Within PBEsol, Ta2NbVO10 [Pm] is found to have a V/N of 13.4 A^3/atom.
Within PBEsol, tetrataenite (NiFe) is found to have a V/N of 10.8 A^3/atom. In the lab, it shows a volume of 11.49 Å³/atom (diffraction).
Within PBE, ZrSn₃C₄ [No. 215] is found to have a V/N of 16.6 A^3/atom.
HfZr₂CN₂ [No. 71] was studied in PBE, where its V/N equals 12.3 A^3/atom.
Within PBE, CaPd₂Ge₂ [No. 139] is found to have a V/N of 19.3 A^3/atom.
Within r2SCAN, body-centered tetragonal In is found to have a V/N of 26.3 A^3/atom. Experiment gives it a volume of 26.02 Å³/atom (diffraction).
CoPtCu5 [Cm] was studied in EAM (force field), where its V/N equals 11.7 A^3/atom.
Within SevenNet-l3i5 (machine-learned potential), W₂B [No. 140] is found to have a V/N of 12.5 A^3/atom. In the lab, W2B (I4/mcm) shows a volume of 12.26 Å³/atom (diffraction).
Within PBEsol, AgGaSeTe [P3m1] is found to have a V/N of 21.9 A^3/atom.
Within LDA, Ag₃AsO₄ [No. 218] is found to have a V/N of 13.6 A^3/atom. Experimentally, it has a volume of 14.31 Å³/atom (diffraction).
HfNb₂CN₂ [No. 44] was studied in PBEsol, where its V/N equals 11.0 A^3/atom.
CdHg2Zn3Se6 [Cm] was studied in MACE-MPA-0 (machine-learned potential), where its V/N equals 27.1 A^3/atom.
α-ZrSi was studied in r2SCAN, where its V/N equals 17.7 A^3/atom. In the lab, it shows a volume of 17.41 Å³/atom (diffraction).
SiGe₅ [No. 119] was studied in PBEsol, where its V/N equals 22.4 A^3/atom.
Within PBEsol, NaLiAl₂O₄ [No. 12] is found to have a V/N of 8.9 A^3/atom.
Tl₃VSe₄ [No. 217] was studied in PBEsol, where its V/N equals 28.0 A^3/atom.